First-principles data

| Compound | Symmetry | System | Functional | Remark | Result | lab value |
|---|---|---|---|---|---|---|
| a (101) superlattice of rutile TiO2 and HfO2 | - | 1 and 1 cation planes in turn, stress-free, space group Pc, the ideal rutile cell's axes | r2SCAN+rVV10 | not checked against measurements | lattice parameter a 4.694 Å; lattice constant b 4.725 Å; unit cell parameter c 3.094 Å; volume per f.u. 34.31 Å³; maximum deviation from 90° of the angles between lattice vectors 0.4 deg | - |
| perovskite-type SrTiO3 in which calcium replaces 7 of the strontium atoms in 8 formula units | - | single quasirandom supercell, fully relaxed at zero pressure, Pm phase, pseudocubic lattice parameters a ≤ b ≤ c | r2SCAN+rVV10 | not checked against measurements | lattice parameter a 3.815 Å; lattice constant b 3.824 Å; unit cell parameter c 3.826 Å; volume per f.u. 55.82 Å³; average bond angle at the anions bridging octahedra 156.0 deg; maximum deviation from 90° of the angles between lattice vectors 0.7 deg | - |
| NaNbO3 perovskite | - | space group R3c, zero stress, pseudocubic axes with a ≤ b ≤ c | DFT-LDA | this method missed its lab check; functionals give different space groups | lattice parameter a 3.865 Å; lattice constant b 3.865 Å; unit cell parameter c 3.865 Å; volume per f.u. 57.70 Å³ | - |
| wurtzite GaN with 8.33% Li and 8.33% Nb on the cation sublattice | - | zero stress, one Ga40Li4Nb4N48 special quasirandom structure (SQS) | DFT-LDA | not checked against measurements | lattice parameter a 3.192 Å; c lattice parameter 5.128 Å | - |
| polar orthorhombic (Pca21) Hf0.5Zr0.5O2 with La on 18.8% of the cation sites and compensating vacancies on 4.69% of the O sites | - | stress-free, one quasi-random Hf13Zr13La6O61 cell | HSE06 hybrid DFT | not checked against measurements; the polar phase is strongly distorted | lattice parameter a 5.306 Å; b 5.149 Å; c lattice parameter 5.207 Å | - |
| coherent, periodic (110) multilayer of perovskite-phase SrTiO3 and CaZrO3 | - | 1 and 1 cation planes in turn, stress-free, space group Ccc2, pseudocubic axes a ≤ b | DFT (PBEsol) | not checked against measurements | lattice parameter a 3.922 Å; lattice constant b 3.922 Å; unit cell parameter c 4.053 Å; volume per f.u. 62.33 Å³; average bond angle at the anions bridging octahedra 152.9 deg; maximum deviation from 90° of the angles between lattice vectors 0.1 deg | - |
| sphalerite-structure AlN:In (8.33 at.% of cations) | - | zero stress, one Al44In4N48 special quasirandom structure (SQS) | r2SCAN meta-GGA | not checked against measurements | lattice parameter a 4.420 Å | - |
| Si-doped wurtzite GaN with Si on 18.8% of cation sites and charge-compensating vacancies on 6.25% of cation sites | - | zero stress, one Ga36Si9N48 special quasirandom structure (SQS) | r2SCAN+rVV10 | not checked against measurements | lattice parameter a 3.128 Å; c lattice parameter 5.102 Å | - |
| wurtzite GaN with 16.7% Ca and 16.7% Si on the cation sublattice | - | zero stress, one Ga32Ca8Si8N48 special quasirandom structure (SQS) | HSE06 hybrid DFT | not checked against measurements | lattice parameter a 3.240 Å; c lattice parameter 5.211 Å | - |
| planar-constrained hexagonal h-GaN with 33.3% of the cations replaced by Sc | - | zero stress, one Ga32Sc16N48 special quasirandom structure (SQS) | r2SCAN meta-GGA | - | lattice parameter a 3.454 Å; c lattice parameter 4.564 Å | - |
| zinc blende Al0.75Sc0.25N with Gd on 2.08% of the cation sites | - | stress-free, one quasi-random Al35Sc12GdN48 cell | r2SCAN meta-GGA | not checked against measurements | lattice parameter a 4.516 Å | - |
| polar orthorhombic (Pca21) HfO2 with Si on 6.25% of the cation sites | - | (001) film at -1% biaxial strain, one quasi-random Hf30Si2O64 cell | DFT-LDA | not checked against measurements | lattice parameter a 5.155 Å; b 4.899 Å; c lattice parameter 5.003 Å | - |
| ZrCu2Cd | Fm-3m | - | RPBE | - | lattice parameter a 6.475 Å | - |
| L12 VRh3 | - | - | r2SCAN meta-GGA | - | lattice parameter a 3.7742 Å | a = 3.795 Å (L1_2) |
| wurtzite Al0.75Sc0.25N with 4.17% Ca and 4.17% Si on the cation sublattice | - | zero stress, one Al32Sc12Si2Ca2N48 special quasirandom structure (SQS) | r2SCAN meta-GGA | not checked against measurements | lattice parameter a 3.243 Å; c lattice parameter 5.032 Å | - |
| perovskite-type SrTiO3 in which hafnium replaces 1 of the titanium atoms in 4 formula units | - | (111) film clamped to the lattice of SrRuO3, space group P1, pseudocubic axes a ≤ b ≤ c | r2SCAN+rVV10 | not checked against measurements; for one orientation of the dopants | lattice parameter a 3.915 Å; lattice constant b 3.919 Å; unit cell parameter c 3.956 Å; volume per f.u. 60.69 Å³; average bond angle at the anions bridging octahedra 167.8 deg; maximum deviation from 90° of the angles between lattice vectors 0.8 deg | - |
| In-doped wurtzite GaN with In on 8.33% of cation sites | - | film orientation (0001), -1% biaxial strain, Ga44In4N48 simulation cell, one quasi-random structure | r2SCAN+rVV10 | not checked against measurements | lattice parameter a 3.175 Å; c lattice parameter 5.244 Å | - |
| polar Pca2₁ Hf0.5Zr0.5O2 with cation-site fractions of 6.25% Ca and 12.5% Nb | - | zero stress, one Hf13Zr13Nb4Ca2O64 special quasirandom structure (SQS) | DFT (PBEsol) | not checked against measurements | lattice parameter a 5.247 Å; b 5.028 Å; c lattice parameter 5.064 Å | - |
| polar orthorhombic (Pca21) ZrO2 with Ba on 6.25% of the cation sites and compensating vacancies on 3.12% of the O sites | - | (111) film at 0% biaxial strain, one quasi-random Zr30Ba2O62 cell | r2SCAN meta-GGA | not checked against measurements | lattice parameter a 5.332 Å; b 5.070 Å; c lattice parameter 5.159 Å | - |
| Mg-doped rocksalt ZnO with 4.17% of the cation sites substituted | - | zero stress, one Zn46Mg2O48 special quasirandom structure (SQS) | r2SCAN meta-GGA | not checked against measurements | lattice parameter a 4.264 Å | - |
| polar Pca2₁ Hf0.5Zr0.5O2 with cation-site fractions of 3.12% Sc and 3.12% P | - | zero stress, one Hf15Zr15ScPO64 special quasirandom structure (SQS) | HSE06 hybrid DFT | not checked against measurements | lattice parameter a 5.267 Å; b 5.045 Å; c lattice parameter 5.080 Å | - |
| Y-doped wurtzite Al0.83Sc0.17N with Y on 12.5% of cation sites | - | zero stress, one Al34Sc8Y6N48 special quasirandom structure (SQS) | r2SCAN meta-GGA | not checked against measurements | lattice parameter a 3.282 Å; c lattice parameter 5.060 Å | - |
| polar Pca2₁ HfO2 with cation-site fractions of 12.5% Sc and 12.5% Nb | - | zero stress, one Hf24Sc4Nb4O64 special quasirandom structure (SQS) | r2SCAN meta-GGA | not checked against measurements | lattice parameter a 5.236 Å; b 5.005 Å; c lattice parameter 5.043 Å | - |
| rock salt AlN with Mg on 25% of the cation sites and Hf on 25% of the cation sites | - | stress-free, one quasi-random Al24Mg12Hf12N48 cell | DFT (PBEsol) | not checked against measurements | lattice parameter a 4.275 Å | - |
| SrRh2Ge2 | I4/mmm | - | r2SCAN meta-GGA | - | lattice parameter a 4.189 Å; unit-cell parameter c 10.877 Å | a = 4.193, c = 10.724 Å (ThCr2Si2 type, X-ray powder diffraction) |
| B2 RhBe | - | - | r2SCAN meta-GGA | - | lattice parameter a 2.7649 Å | a = 2.74 Å (B2) |
| rutile TiO2 with 1 Al for Ti and 1 F for O in 8 formula units | - | lowest arrangement found, stress-free, space group Cm, the ideal rutile cell's axes a ≤ b | DFT-LDA | not checked against measurements | lattice parameter a 4.537 Å; lattice constant b 4.537 Å; unit cell parameter c 2.914 Å; volume per f.u. 30.00 Å³; maximum deviation from 90° of the angles between lattice vectors 0.8 deg | - |
| wurtzite AlN with 8.33% Mg and 8.33% Ti on the cation sublattice | - | film orientation (0001), -1% biaxial strain, Al40Mg4Ti4N48 simulation cell, one quasi-random structure | DFT (PBEsol) | not checked against measurements | lattice parameter a 3.124 Å; c lattice parameter 5.022 Å | - |
| LaRh2B2C | I4/mmm | - | r2SCAN meta-GGA | - | lattice parameter a 3.885 Å; unit-cell parameter c 10.308 Å | a = 3.896, c = 10.247 Å (polycrystal, powder X-ray diffraction) |
| wurtzite AlN with 8.33% Ca and 8.33% Ti on the cation sublattice | - | film orientation (0001), +2% biaxial strain, Al40Ca4Ti4N48 simulation cell, one quasi-random structure | DFT-LDA | not checked against measurements | lattice parameter a 3.225 Å; c lattice parameter 4.884 Å | - |
| rock-salt ScP | Fm-3m | - | DFT (PBEsol) | - | lattice parameter a 5.250 Å | a = 5.312 Å (diffraction) |
| wurtzite GaN with 4.17% Sr and 4.17% Hf on the cation sublattice | - | zero stress, one Ga44Sr2Hf2N48 special quasirandom structure (SQS) | HSE06 hybrid DFT | not checked against measurements | lattice parameter a 3.235 Å; c lattice parameter 5.221 Å | - |